{"formula": "Sc5In2Si2", "sg": "Cmce", "xc": "DFT-r2SCAN", "n(Sc 3d) per atom summed over filled states": 1.9, "occupied Sc 3d band center relative to the Fermi level [eV]": -1.62, "n(In 5s) per atom summed over filled states": 1.3, "occupied In 5s band center relative to the Fermi level [eV]": -5.66, "n(In 5p) per atom summed over filled states": 2.5, "occupied In 5p band center relative to the Fermi level [eV]": -1.90}
{"formula": "C4H20Cl4CoN2O4", "sg": "#2", "xc": "r²SCAN+U+rVV10", "heat of formation [eV atom⁻¹]": -0.67}
{"formula": "α1-Cr2P2O7", "sg": "C2/c", "xc": "r²SCAN+U", "minimum phosphorus–oxygen bond distance d_min [angstrom]": 1.49, "minimum chromium–oxygen bond distance d_min [angstrom]": 1.97}
{"formula": "C26H24N2O6", "sg": "P-1", "xc": "r²SCAN+rVV10", "C11 [GPa]": 14.3, "C12 [GPa]": 12.3, "C13 [GPa]": 11.3, "C22 [GPa]": 22.8, "C23 [GPa]": 7.5, "C33 [GPa]": 29.8}
{"formula": "NbRbSe4Sr", "sg": "#11", "xc": "r²SCAN+rVV10", "hole effective mass along [010] [m₀]": 0.46, "hole eff. mass (18° from a) [m₀]": 2.2, "hole mass 18° off the ab-plane normal [m₀]": 9.2}
{"formula": "LaPd2ScZn2", "sg": "#164", "xc": "DFT-r2SCAN", "heat of formation [eV atom⁻¹]": -0.70}
{"formula": "Cu2Ga7Y3", "sg": "#166", "xc": "DFT-r2SCAN", "heat of formation [eV atom⁻¹]": -0.54}
{"formula": "C6H10Br2N2", "sg": "#14", "xc": "r²SCAN+rVV10", "atomic volume [Å³ per atom]": 11.3, "experimental value": "volume = 11.31 Å³/atom (293 K, diffraction)"}
{"formula": "TiV4W5", "sg": "P4/mmm", "xc": "DFT-r2SCAN", "avg. Im ε_inter for λ from 800 to 2500 nm": 27}
{"formula": "H9K2Re", "sg": "#189", "xc": "DFT-HSE06", "calculated bandgap energy [eV]": 6.45}
{"formula": "Ba2Cs3Se6U", "sg": "#12", "xc": "DFT-HSE06", "calculated Eg^dir [eV]": 2.28}
{"formula": "CsSb2TlZn2", "sg": "#164", "xc": "r²SCAN+rVV10", "electron effective mass for density of states calculations [m₀]": 0.58, "effective DOS Nc (T = 300 K) [per cm³]": 1.1e+19, "energy separation to the next conduction band [eV]": 0.77, "effective mass of holes [m₀]": 0.39, "hole DOS mass mdh [m₀]": 0.70, "effective density of states for holes at T = 300 K [per cm³]": 1.5e+19}
{"formula": "MgO6PtSb", "sg": "#163", "xc": "DFT-r2SCAN", "average QTAIM charge of Mg [e]": 1.78, "average QTAIM charge of Pt [e]": 1.79, "average QTAIM charge of Sb [e]": 3.02, "average QTAIM charge of O [e]": -1.10}
{"formula": "MgNiGe2O6", "sg": "C2/c", "xc": "r²SCAN+U", "C11 [GPa]": 208, "C12 [GPa]": 100, "C13 [GPa]": 94.1, "C22 [GPa]": 168, "C23 [GPa]": 82.2, "C33 [GPa]": 179}
{"formula": "Bi2FLa2OS4", "sg": "#115", "xc": "DFT-r2SCAN", "reflectance (λ = 450 nm) [%]": 29, "reflectance (λ = 550 nm) [%]": 26, "reflectance (λ = 633 nm) [%]": 19, "reflectance (λ = 650 nm) [%]": 17}
{"formula": "AcCsMnS4", "sg": "#11", "xc": "r²SCAN+rVV10", "centroid of the occupied Ac 5f PDOS (E_VBM = 0) [eV]": -2.39, "n(S 3p) per atom summed over filled states": 4.7, "centroid of the occupied S 3p PDOS (E_VBM = 0) [eV]": -2.45}
{"formula": "AlIrMgNi", "sg": "#216", "xc": "DFT-r2SCAN", "average QTAIM charge of Mg [e]": 1.61, "average QTAIM charge of Ni [e]": -0.73, "average QTAIM charge of Ir [e]": -2.86, "average QTAIM charge of Al [e]": 1.98}
{"formula": "GaGe3Pd4Sr2", "sg": "#115", "xc": "DFT-r2SCAN", "minimum palladium–germanium bond distance d_min [angstrom]": 2.53, "minimum palladium–gallium bond distance d_min [angstrom]": 2.56, "minimum strontium–palladium bond distance d_min [angstrom]": 3.33}
{"formula": "Ge4Rh6Sr", "sg": "#187", "xc": "DFT-r2SCAN", "mean Sr Bader volume [Å^3]": 16.4, "mean Rh Bader volume [Å^3]": 16.9, "mean Ge Bader volume [Å^3]": 13.7}
{"formula": "AgF6NiSr", "sg": "#14", "xc": "r²SCAN+U", "site-projected magnetic moment of Ag [μ_B]": -0.53, "site-projected magnetic moment of Ni [μ_B]": 1.66}
{"formula": "BiIn2Se4", "sg": "#87", "xc": "r²SCAN+rVV10", "C11 [GPa]": 45.6, "C12 [GPa]": 3.9, "C13 [GPa]": 8.7, "C33 [GPa]": 73.7, "C44 [GPa]": 10.0, "C66 [GPa]": 14.2}
{"formula": "PtSr2", "sg": "#12", "xc": "r²SCAN+rVV10", "wavelength of the reflectance dip [nm]": 440, "reflectance at the dip [%]": 31}
{"formula": "Pt6RhSb", "sg": "#123", "case": "antimony-121 Mössbauer spectra", "xc": "DFT-r2SCAN", "δ(Sb) relative to InSb [mm/s]": 1.10, "nuclear quadrupole coupling constant of antimony [mm/s]": 0.56, "main component Vzz of the EFG tensor at Sb [×10²¹ V/m²]": -1.27, "(Vxx − Vyy)/Vzz at the Sb site": 0.00}
{"formula": "CaCu2Zn", "sg": "#194", "xc": "DFT-r2SCAN", "minimum copper–zinc bond distance d_min [angstrom]": 2.45, "minimum calcium–copper bond distance d_min [angstrom]": 2.85}